DFT results

With PET-OMat-S (machine-learned potential), we obtain for CoV2RuO6 [No. 146] (remark: without LO-TO splitting) a highest zone-center phonon frequency of 561 cm-1.
Calculations on Li2SbNbO6 [P4/m] with r2SCAN yield a calculated band gap of 2.28 eV.
Calculations on CuCd2GaS4 [No. 8] with PBE yield a formation energy of -0.57 eV/atom.
Calculations on L12 PdFe3 [No. 221] with PBE yield a formation energy of 0.07 eV/atom.
With PBEsol+D3, we obtain for GaP (biaxially strained by +1.2% in the (001) plane) a calculated smallest direct gap of 1.377 eV. Experimentally, unstrained GaP (zincblende, F-43m) has a smallest direct gap of 2.78 eV (300 K, at zone centre).
With HSE06@PBE, we obtain for MgZnO2 [P3m1] (+3% shear strain between [1-100] and [11-20]) a calculated band gap of 3.41 eV. Experimentally, MgZnO2 (alloy, P63mc) has a band gap of 4.5 eV (film).
Calculations on half-Heusler ScPtSb with PBEsol yield a volume of 21.0 Å³/atom.
With PBEsol, we obtain for Al4P3As [R3m] (remark: doubtful: it includes the strain energy of another functional's geometry) a formation energy of -0.53 eV/atom.
Calculations on ordered In0.2Ga0.8Sb [No. 160] with PBEsol yield a formation energy of -0.10 eV/atom.
Calculations on GaAl5N3P3 [No. 8] (under biaxial strain of +1% in the (001) plane, other dimensions fixed) with PBEsol (remark: doubtful) yield a hole mass (harmonic mean over directions) of 0.417 m_e.
With PBEsol, we obtain for YGaN2 [No. 166] (in the ScGaN2 lattice) a lowest optical phonon at the zone centre (negative if imaginary) of 148.2 cm⁻¹, a mean electronic relative permittivity of 8.626, a long-wavelength refractive index (mean over directions) of 2.937 and a birefringence (extraordinary less ordinary index) of -0.025.
With r2SCAN, we obtain for GaAlNP [Cm] (+0.8% biaxial strain in the (001) plane) a calculated smallest direct gap of 0.561 eV.